Simulation summary

## Ba2BiFeS5 in Pnma
r2SCANh results
formation energy from the elements: -1.48 eV atom⁻¹

## Heusler Co2TiAl
rev-vdW-DF2 results
formation energy from the elements: -0.64 eV atom⁻¹
observed: formation enthalpy = -220 kJ/mol (powder, 298 K, high-temperature direct synthesis calorimetry)

## Ba3Er2P4S16 in Pbcn
HSEsol results
formation energy from the elements: -1.35 eV atom⁻¹

## GdB6 in Pm-3m
vdW-DF3-opt2 results
formation energy from the elements: -0.47 eV atom⁻¹